Computed values

## AlBAs2 (No. 115)
GW (G₀W₀@PBE) results
calculated minimum direct energy gap: 1.326 eV

## tetragonal LaC2, P = 4 GPa
GGA-PBE results
cell volume per atom: 16.4 Å3/atom
measured: LaC2 (I4/mmm) at ambient pressure: volume 16.95 Å³/atom (diffraction)

## ordered Nb0.5Ta0.5C (No. 166), constrained to the ZrTaC2 lattice
LAK results
calculated energy gap: 0.00 eV

## NaCl-type CsI
GGA-PBEsol results
remark: without LO-TO splitting
top zone-centre optical mode: 62 cm^-1
measured: CsI (Pm-3m): highest zone-centre phonon 63.71 cm⁻¹ (measured phonon dispersion)